{"formula": "SrAg2Se2", "sg": "R-3m", "xc": "DFT-LDA", "calculated band gap [eV]": 0.00}
{"formula": "Zr2NiAl8", "sg": "P4/mmm", "xc": "HSE06 hybrid DFT", "calculated band gap [eV]": 0.00}
{"formula": "LaAg3Al2", "sg": "P6/mmm", "xc": "HSE12s+SOC", "calculated band gap [eV]": 0.00}
{"formula": "ZnPbF6", "sg": "R-3", "case": "+2% uniaxial deformation along [1-100]", "xc": "HSE06 hybrid DFT", "calculated band gap [eV]": 4.14}
{"formula": "ordered Cd0.875Hg0.125S", "sg": "P3m1", "xc": "DD-PBE0", "calculated band gap [eV]": 1.81}
{"formula": "ordered Mg0.25Zn0.75O", "sg": "Cmmm", "case": "-3.6% uniaxial deformation along [100]", "observed": "Mg0.25Zn0.75O (alloy, wurtzite, P63mc): band gap 3.8 eV (film, 300 K, optical absorption)", "xc": "HLE17", "calculated band gap [eV]": 2.63}
{"formula": "Ca2CdTe3", "sg": "P-3m1", "xc": "r2SCAN+D4", "calculated band gap [eV]": 1.54}
{"formula": "Cs2SnCl4Br2", "sg": "I4/mmm", "xc": "HSE06 hybrid DFT", "calculated band gap [eV]": 3.49}